| Formula | Space group | System | Method | Result | observed |
|---|---|---|---|---|---|
| β-lead dioxide | - | - | DFT (r2SCAN) | volume 14 Å³ per atom | volume = 13.88 Å³/atom (diffraction) |
| InSc2AlO6 | R3 | - | DFT (LDA) | hole mass (harmonic mean over directions) 1.711 m_e | - |
| TaTi | No. 65 | [100] axis strained by +3%, remaining dimensions unchanged | DFT-PBEsol | density of states within about 0.2 eV of the Fermi level 1.827 states/eV per atom; mean Fermi velocity 3.482 10⁵ m/s; energy relative to the unstrained cell 8.644 meV/atom; uniaxial stress, positive in tension 5.399 GPa | - |
| body-centered cubic niobium | - | - | DFT (r2SCAN) | density of states within about 0.2 eV of the Fermi level 1.448 states/eV per atom; mean Fermi velocity 5.868 10⁵ m/s | - |